Computed values

| Crystal | Symmetry | System | Functional | Remark | Result | observed |
|---|---|---|---|---|---|---|
| VNiSi | F-43m, cubic | (110) facet, 7.7 Å thick | DFT (PBE) | - | largest spin moment on one atom 0.001 μB | - |
| B-tantala | - | nitrogen substituting for oxygen (site 1 of 3), x_N = 5% | r2SCAN meta-GGA | doubtful | largest spin moment on one atom 0.543 μB | - |
| TiRuO4 | Cmmm | (100) surface, 6.5 Å film | DFT (PBEsol) | doubtful | largest spin moment on one atom 0.115 μB | - |
| FeIn2O4 | Fd-3m, cubic | - | DFT (PBEsol) | - | largest spin moment on one atom 3.496 μB | - |
| NaLiMgMn3O8 | R3m, rhombohedral | - | DFT (PBE) | - | largest spin moment on one atom 2.468 μB; energy of mixing from Li2MgMn3O8 and Na2MgMn3O8 in the R-3m structure 5.337 meV/atom | - |
| Ba2CoWO6 | Fm-3m, cubic | - | DFT (PBEsol) | - | largest spin moment on one atom 2.588 μB | ordered moment 2 μB (cubic double perovskite, rock-salt ordered, powder, for Co, 2 K, neutron diffraction) |
| ordered Mg0.25Zn0.75O | - | slab model of the (010) surface, t_film ≈ 8 Å, surface ∥ parent {110}_tet, Cu replacing the outermost Zn | DFT (PBE) | - | largest spin moment on one atom 0.231 μB | - |
| H4MnO2Cl2 | C2/m, monoclinic | - | revTPSS | not the ground state | largest spin moment on one atom 4.464 μB | - |
| CaMn2O4 | C2/c | - | DFT (PBE) | - | largest spin moment on one atom 3.406 μB | CaMn2O4 (orthorhombic, Pbcm): ordered moment 3.6 μB (for Mn, 4.2 K) |
| TiVO4 | Cmmm, orthorhombic | (100) facet, 6.5 Å thick | DFT (PBE) | - | largest spin moment on one atom 0.960 μB | - |
| rhombohedral BFO | R3c, rhombohedral | - | r2SCAN meta-GGA | - | largest spin moment on one atom 3.747 μB | ordered moment 3.8 μB (for Fe, approximate) |
| perovskite RbMnF3 | Pm-3m | - | DFT (PBEsol) | - | largest spin moment on one atom 4.377 μB | - |
| NdOI | P4/nmm, tetragonal | 2D sheet, 1L | r²SCAN+D3(BJ) | - | largest spin moment on one atom 2.674 μB | - |
| manganese monoxide | R-3m, rhombohedral | neutral manganese-site vacancy, periodic cell with 28 atoms | DFT (PBE) | - | largest spin moment on one atom 4.343 μB | - |
| InAlO3 | R3m, rhombohedral | neutral interstitial indium, periodic cell with 35 atoms | RPBE | - | largest spin moment on one atom 0.194 μB | - |
| TiBrCl | P4/nmm, tetragonal | (100) facet, 4.6 Å thick | DFT (PBE) | - | largest spin moment on one atom 1.655 μB | - |
| orthorhombic CoTe2 | Pnnm | (010) surface, 15.7 Å film | DFT (PBE) | doubtful | largest spin moment on one atom 0.002 μB | - |
| Cs4PdPtC4 | P-3m1 | Co substituting for Pd, 1 in 4 | optB88-vdW | - | largest spin moment on one atom 1.080 μB | - |
| wolframite-type nickel(II) tungstate | - | (001) facet, 9.9 Å thick | revPBE | - | largest spin moment on one atom 1.584 μB | - |
| Mg4CdCuO6 | P2/m, monoclinic | nitrogen substituting for oxygen (site 1 of 4), x_N = 4.17% | DFT-LDA | - | largest spin moment on one atom 0.655 μB | - |
| iron(III) tantalate | P2_1/c, monoclinic | (001) facet, 5.1 Å thick | r2SCAN meta-GGA | not the ground state | largest spin moment on one atom 4.067 μB | - |
| L12 Pd3Fe | Pm-3m | (111) surface, 11.0 Å film | r2SCAN meta-GGA | - | largest spin moment on one atom 3.523 μB | - |
| InGaAl4N6 | P3m1, trigonal | neutral nitrogen-site vacancy (site 1 of 6), periodic cell with 36 atoms | LAK | - | largest spin moment on one atom 0.096 μB | - |
| GeCr2SiTe6 | R3 | sheet, 1 layer | DFT-LDA | - | largest spin moment on one atom 2.734 μB | - |
| Cd3Hg3Se2STe3 | Cm | neutral Te-on-Hg antisite (site 2 of 2), 36-atom cell | PBE+D4 | - | largest spin moment on one atom 0.000 μB | - |
| CaNi2O4 | C2/c, monoclinic | - | LAK | - | largest spin moment on one atom 0.784 μB | - |
| Pd3Ru | P6_3/mmc, hexagonal | neutral interstitial boron atom, periodic cell with 24 atoms | DFT (PBEsol) | doubtful: differences from other cells or methods may come from unequal k-meshes, smearings or other settings | largest spin moment on one atom 0.724 μB | - |
| ordered Mg0.5Zn0.5Sn2O5 | Amm2, orthorhombic | gallium substituting for tin (site 1 of 2), 1/12 substitution | PBE+D3(BJ) | - | largest spin moment on one atom 0.133 μB | - |
| molybdenum disulphide | - | phosphorus substituting for sulfur in a sheet, 1/24 substitution | DFT (PBEsol) | - | largest spin moment on one atom 0.139 μB | - |
| Co2FeSi | Fm-3m | Ru substituting for Fe, 1 in 8 | DFT (PBEsol) | - | largest spin moment on one atom 2.733 μB | - |
| calcite LuBO3 | R-3c | Cl substituting for O, 5.56% Cl | revPBE | doubtful: the cell's symmetry or starting geometry may have kept it from a lower structure | largest spin moment on one atom 0.326 μB | - |
| PbFCl-type PrOCl | P4/nmm | (100) surface, 4.0 Å film | rSCAN | - | largest spin moment on one atom 1.861 μB | - |